Computed values

DFT-r2SCAN predicts that Zr6Ta2NbC2N7 in P6_3mc has a mean linear thermal expansion at 300 K in the full quasi-harmonic approximation by r2SCAN of 6.4 10⁻⁶/K and a share of the positive part of the expansion at 300 K that modes with a negative Grüneisen parameter cancel, by r2SCAN of 0.00 %.
r²SCAN+U predicts that SrFeSi2O6 in C222_1 has a density of 3.49 g/cm³ and an energy above competing phases of 24 meV/atom.
r²SCAN+rVV10 predicts that SnGeSeS in P21/m has a formation energy of -0.36 eV/atom.
r²SCAN+rVV10 predicts that AgInO(AsO4) in P2_1/c has a formation energy of -1.24 eV/atom.
DFT-r2SCAN predicts that KCu2Cl4F in P2_1/c has a calculated band gap of 1.30 eV.
r²SCAN+U gives NbMoO4 in Cmmm a volume of 12.0 Å³/atom.
DFT-r2SCAN gives ScNi4P2 in Cmmm a volume of 12.2 Å³/atom.
DFT-r2SCAN predicts that CaIr2O5 in Pm (remark: the magnetic order is undecided) has a net magnetic moment of 0.02 μB/atom.
DFT-r2SCAN gives TiO2 in P-31m a formation energy of -3.24 eV/atom. Experimentally, TiO2 (P42/mnm) has a formation enthalpy of -943.9 kJ/mol (298 K, CODATA review of thermochemical data).
DFT-r2SCAN gives a (211)-oriented surface of MnCoIrSi in F-43m a surface energy of 2.39 J/m2.
r²SCAN+U gives Li2FeIn2O5 in Cm a formation energy of -1.89 eV/atom.
DFT-r2SCAN predicts that CaCo2N2 in P-3m1 has a density of 5.52 g/cm³, an energy above competing phases of 137 meV/atom, a cohesive energy of 4.51 eV/atom and a states at Fermi level of 0.55 per eV per atom.